Calculated properties

Fe2P-type Pd2Si (-2% biaxial strain in the (10-10) plane) was studied in r²SCAN+rVV10, where its theoretical E_gap equals 0.00 eV. In the lab, unstrained Pd2Si (P-62m) shows a band gap of 0 eV (a metal, no gap). Within r2SCAN, Rb2CdSnTe4 in I-42m is found to have a mass density of 5.060 g/cm^3, an average nearest-neighbour interatomic distance of 3.036 Å, a lattice constant a of 8.952 Å, a c of 7.474 Å and an average nearest-neighbor distance at the 4-coordinate Sn site of 2.784 Å. RhNiZnGa in F-43m (+3.6% biaxial strain in the (110) plane) was studied in HSE06, where its V/N equals 13.1 Å³/atom. YAuO2 in P63/mmc (+3% uniaxial strain along [11-20], other dimensions held) was studied in PBEsol, where its average electron effective mass equals 0.44 m_0. Within HSE06+D3(BJ), TaMoWReSe8 in Pmm2 is found to have a ΔEf of -0.64 eV per atom. Within r2SCAN, Hf2TiO5 in Cmc2_1 (at 8 GPa) (remark: doubtful: the cell's symmetry or starting geometry may have kept it from a lower structure) is found to have a magnetization M of 0.25 μB per atom. gamma′-AlCo3 (+1.5% biaxial strain in the (001) plane) was studied in PBEsol, where its element-resolved orbital moment for the most magnetic element equals 0.084 μ_B, its strain energy per atom equals 0.758 meV atom⁻¹ and its average of the two in-plane principal stresses (tension taken as positive) equals 0.519 GPa. GaAl4BP6 in Cm was studied in PBEsol, where its hole effective mass mh* harmonically averaged over directions equals 0.378 m_0. MnFe3PtCo in Pmm2 (on the lattice of MnFe3PtPd) was studied in r2SCAN, where its electronic DOS in a window of about ±0.2 eV centered on the Fermi energy equals 0.718 states/eV per atom, its spin polarization around the Fermi energy equals -60.07 %, its highest spin magnetic moment among all atomic sites equals 3.696 μ_B and its element-resolved orbital moment for the most magnetic element equals 0.000 μ_B. Within r2SCAN, LaMn2SiGeC in P4mm is found to have a mass density of 6.354 g/cm^3, an average nearest-neighbour interatomic distance of 2.324 Å, a lattice constant a of 4.103 Å, a c of 5.611 Å and an average nearest-neighbor distance at the 2-coordinate Mn site of 2.052 Å. ferroelectric thiourea (CH4N2S) was studied in r²SCAN+D3(BJ)-ATM+SOC, where its average electron effective mass equals 2.14 m_0. Sc5Co4Pb in P4/mmm was studied in LDA, where its electronic DOS in a window of about ±0.2 eV centered on the Fermi energy equals 0.575 states/eV per atom and its highest spin magnetic moment among all atomic sites equals 0.000 μ_B. W6AgSe8 in R-3 was studied in r2SCAN, where its electronic DOS in a window of about ±0.4 eV centered on the Fermi energy equals 0.523 states/eV per atom. Within LDA, ordered AuN2Te0.5Se0.5 in P-1 (P-1 order with 67% unlike pairs) (remark: doubtful: it includes the strain energy of another functional's geometry) is found to have a ΔEf of 0.02 eV per atom. Zr2Sn2S5Se3 in P3m1 was studied in TM, where its theoretical E_gap equals 0.65 eV. InYTe2 in Cccm was studied in MACE-MPA-0 (machine-learned potential) (remark: without LO-TO splitting), where its ω_max(Γ) equals 134 cm⁻¹. Within MACE-MPA-0 (machine-learned potential), ordered ZrIrSi0.75Ge0.25 in Pm (-3% uniaxial strain along [100]) is found to have a strain energy per atom of 9.485 meV atom⁻¹ and a uniaxial stress (tension positive) of -6.090 GPa. Within PET-OMAD-S (machine-learned potential), Cs2LiBiI6 in Fm-3m is found to have a ΔEf of -1.20 eV per atom. Within DD-r²SCANH, scheelite-type CaMoO4 in I4_1/a is found to have a theoretical E_gap of 6.15 eV. Experimentally, CaMoO4 (I41/a) has a band gap of 4.76 eV (single crystal, optical absorption edge). NbZr2Se3Te2S in Cm was studied in r²SCAN+D3(BJ), where its ΔEf equals -1.21 eV per atom. Within r2SCAN, Rh2Al3 in P-3m1 is found to have an electronic DOS in a window of about ±0.2 eV centered on the Fermi energy of 0.550 states/eV per atom and an energy per atom referenced to the I4/mmm structure of 46.88 meV atom⁻¹. Ni2Fe2Co2Pd in Pm (Pm order with 46% unlike pairs) was studied in HSE06, where its theoretical E_gap equals 0.00 eV. TiSeS4 in P2/m (-3.6% biaxial strain in the (100) plane, other dimensions held) was studied in LDA, where its strong-absorption edge at α = 10 × 10⁴ cm⁻¹ equals 0.911 eV, its 589 nm reflectivity equals 38.52 %, its refractive index n (λ = 589 nm) equals 3.463, its Im(ñ) at 589 nm equals 1.617, its refractive index n (λ = 193 nm) equals 0.896 and its Im(ñ) at 193 nm equals 2.041. Within PBEsol, Cu5Co7 in P3m1 is found to have a mass density of 9.366 g/cm^3, an average nearest-neighbour interatomic distance of 2.441 Å, a lattice constant a of 2.466 Å and an average nearest-neighbor distance at the 12-coordinate Cu site of 2.496 Å.